| Crystal | Space group | System | Method | Remark | Result | experimental value |
|---|---|---|---|---|---|---|
| Fe₅Ni₃ | Cmmm | neutral nickel vacancy (next to 10 Fe and 2 Ni), Ni-rich environment, 32 atoms per supercell | PET-OMat-S (machine-learned potential) | - | formation energy 1.90 eV | - |
| AcOBr | P4/nmm | - | HSE06 hybrid DFT | - | volume 23.5 Å³ per atom | volume 22.62 Å³/atom (diffraction) |
| BaZn₂Sb₂ | P4/nmm | - | DFT (PBEsol) | - | bulk modulus 51 GPa | - |
| SiAsS | P1̄ | two-dimensional (2D) nanosheet, 2 layers thick | HSE03 | - | calculated smallest direct gap 2.648 eV | - |
| Ba₂ZnNSb | P2₁/m | - | WC | - | electron effective mass 0.62 electron masses | - |
| La₆SbBi₅ | C2/m | - | DFT (PBEsol) | - | volume 35.0 Å³ per atom | - |
| MgPd₂Cu | - | thin film exposing the (110) face, ~11 Å thick, outermost Cu replaced by Au | DFT (PBEsol) | - | calculated band gap 0.00 eV | - |
| ErAgTe2 | P-421m | - | PBEsol+D3(BJ)+U+SOC | - | density of states within about 0.2 eV of the Fermi level 0.312 states/eV per atom; largest spin moment on one atom 2.801 μB; largest orbital moment on one atom, in size 3.256 μB | - |
| Pt₅B₂ | C2/c | (1 1 0) surface plane, 9.0 Å slab | r2SCAN+SOC | doubtful: it includes the strain energy of another functional's geometry | surface energy 1.69 J/m² | - |
| NbAu₂Ag | R3m | - | r2SCAN meta-GGA | - | formation energy -0.03 eV per atom | - |
| EuOBr | P4/nmm | (1 0 1) surface plane, 10.6 Å slab | DFT (PBEsol) | - | mean distance to the nearest neighbour 2.469 Å; distance between the film's outermost nuclei 9.392 Å; shortest distance between two atoms 2.109 Å | - |
| Ca₃Pd₂In₃Ge | P6̄2m | (101̄0) surface plane, 6.6 Å slab | r2SCAN+D3(BJ)-ATM | - | surface energy 1.05 J/m² | - |
| Mg₄LaIr₂ | P4₂/mnm | (1 0 0) surface plane, 8.4 Å slab | BEEF-vdW | - | work function 3.87 eV | - |
| AgInGeO₄ | I4̄ | neutral germanium vacancy, 28-atom host supercell, chemical potentials taken from the elemental phases | SOGGA11 | doubtful: it includes the strain energy of another functional's geometry | formation energy 7.27 eV | - |
| Ba2Ag | P-3m1 | - | DFT (PBEsol) | - | calculated band gap 0.00 eV | - |
| YScCu | I4mm | - | DFT (PBEsol) | - | elastic constant C13 47.73 GPa; elastic constant C33 95.26 GPa; elastic constant C44 35.94 GPa; Poisson's ratio (Hill average) 0.298; longitudinal speed of sound in a polycrystal 4.547 km/s; transverse speed of sound in a polycrystal 2.438 km/s | - |